Q: What does DD-RSH-CAM with spin-orbit coupling give for HgAlS2 [P2_1/c, #14]?
A: The calculated band gap is 3.31 eV.

Task: estimate the DFT-r2SCAN result for Na2BaSnS4 [I-42m, #121].
Answer: ε(0) 10.7

Q: What does DFT-r2SCAN give for LuSBr [R-3m, #166]?
A: The density ρ is 5.73 g/cm³ and the atomisation energy per atom is 4.99 eV per atom.
Experiment gives LuSBr (FeOCl type, Pmmn) a density of 5.67 g/cm³ (X-ray density).

Q: What does DFT-r2SCAN give for ordered K0.5Na0.5ReN2 [P-3m1, #164]?
A: The volume is 11.2 Å^3/atom.

Q: What does DFT-PBEsol give for RaBaPt2 [P-6m2, #187]?
A: The calculated band gap is 0.00 eV.

Task: estimate the r2SCAN+rVV10 result for CsGeCl3 [Cmc2_1, #36].
Answer: volume 30.7 Å^3/atom

Task: estimate the DFT-r2SCAN result for CaBN [Cmcm, #63].
Answer: density ρ 2.86 g/cm³, energy relative to the most stable decomposition products 84 meV atom⁻¹, atomisation energy per atom 5.39 eV per atom and Fermi-level density of states 0.20 per eV per atom

Q: What does r2SCAN+rVV10 give for Hg3Se2Cl2 [I2_13, #199]?
A: The calculated minimum vertical gap between the valence and conduction bands is 2.29 eV.
Experiment gives it a band gap of 3.2 eV (diffuse reflectance).

Task: estimate the DFT-r2SCAN result for CsInMo2O8 [R-3, #148].
Answer: density ρ 4.28 g/cm³, energy relative to the most stable decomposition products 15 meV atom⁻¹ and atomisation energy per atom 5.23 eV per atom

Task: estimate the r2SCAN+D4, averaged at 300 K result for HfAsI [P3m1, #156].
Answer: average effective mass of holes 1.28 mₑ

Task: estimate the r2SCAN+rVV10 result for CsBiS2 [R-3m, #166].
Answer: ε(0) 43.8

Task: estimate the r2SCAN+rVV10, averaged at 300 K result for MnI2 [P-3m1, #164].
Answer: average effective mass of holes 2.10 mₑ